According to PBEsol, SrPbTi2O6 (Pmm2) (+4.5% shear strain between [001] and [100]) (remark: without LO-TO splitting) has a top optical phonon of 716 cm-1.
At the SCAN level, Zr2CS MAX phase (under 5 GPa pressure) shows a density of states within about 0.2 eV of the Fermi level of 0.188 states/eV per atom.
According to r2SCAN, In2GaAs2Sb (Cm, No. 8) has a lattice constant a of 14.34 Å, a lattice constant b of 4.311 Å, a lattice constant c of 6.117 Å, a density of 5.534 g/cm³, a mean distance to the nearest neighbour of 2.566 Å and a β of the conventional cell of 115.0 °.
At the WC level, ScAg2Al (Fm-3m, No. 225) shows a volume of 17.3 Å³/atom. When ScAg2Al (Fm-3m) is measured, the volume is 17.68 Å³/atom (diffraction).